| compound | symmetry | case | theory | remark | result | measured |
|---|---|---|---|---|---|---|
| MoTaW | P3m1, no. 156 | - | DFT (PBEsol) | doubtful: it includes the strain energy of another functional's geometry | heat of formation -0.1 eV/atom | - |
| MgZnO2 | P-4m2 | - | DFT-LDA | - | unit-cell parameter a 3.216 angstrom; lattice constant c 4.428 angstrom | - |
| ZrTi2N3 | P-3m1 | (10-10) surface, 10.6 Å film | DFT (PBEsol) | - | work function φ 4.0 eV | - |
| Co$_{6}$MoTi | P$\bar{6}$m2, no. 187 | H$_\text{i}^{0}$ defect, 24-atom supercell, elemental reference states | SevenNet-0 (machine-learned potential) | - | E$_{form}$ 0.3 eV | - |
| SnGeTe2 | Cm | (010) surface, 8.6 Å film | DFT (PBE) | - | computed VBM–CBM gap 0.5 eV | - |
| CoNiSi$_{4}$ | P4/mmm, no. 123 | (101) slab, film 6.2 angstroms in thickness | DFT (PBE) | - | ⟨d$_{NN}$⟩ 2.301 angstrom; vertical distance between the film's topmost and bottommost nuclei 4.494 angstrom; shortest interatomic contact 2.279 angstrom | - |
| Sn3S2Se4 | Cm | Sb substituting for S (site 1 of 2), 1 in 6 | DFT-LDA | doubtful: it includes the strain energy of another functional's geometry | ΔE$_{sub}$ 1.4 eV | - |
| ClCs$_{6}$IO$_{2}$ | P$\bar{6}$m2, no. 187 | - | DFT-LDA | - | heat of formation -1.8 eV/atom | - |
| Bi$_{2}$Sb$_{2}$Se$_{3}$Te$_{3}$ | Pm, no. 6 | - | PET-MAD-S 1.6+D3(BJ) (machine-learned potential) | - | Voigt–Reuss–Hill shear modulus 17.12 GPa; Young's modulus (Voigt–Reuss–Hill average) 43.34 GPa; Poisson's ratio (Voigt–Reuss–Hill average) 0.266 | - |
| CdTeMoO6 | P-42_1m, No. 113 | - | PBE+D3(BJ) | - | unit-cell parameter a 5.298 angstrom; lattice constant c 9.077 angstrom | a = 5.284, c = 9.059 Å (powder X-ray diffraction) |
| manganese phosphorus trisulfide (MnPS$_{3}$) | C2/m, no. 12 | sheet, N = 2 layers | rev-vdW-DF2 | not the ground state | maximum local spin moment 4.270 Bohr magnetons | - |
| NiAs-type PtSn | P6$_{3}$/mmc, no. 194 | Ga$_\text{Pt}$ defect, 1-in-16 replacement | DFT (PBE) | - | near-Fermi-level density of states (DOS, window half-width ≈ 0.4 eV) 0.430 states/eV per atom | - |
| AlCoRhTi | P4mm, no. 99 | - | DFT (PBEsol) | - | heat of formation -0.7 eV/atom | - |
| germanium (Ge) | Ia$\bar{3}$, no. 206 | (110) slab, film thickness: 9.8 Å, termination: H | PW91 | - | work function φ 4.3 eV | - |
| BaAl4 | I4/mmm | (100) surface, 13.7 Å film | r2SCAN meta-GGA | doubtful | near-Fermi-level density of states (DOS, window half-width ≈ 0.2 eV) 0.348 states/eV per atom | - |
| 2H-zinc sulphide | - | - | DFT (PBE) | - | unit-cell parameter a 3.843 angstrom; lattice constant c 6.302 angstrom | a = 3.82, c = 6.25 Å (wurtzite) |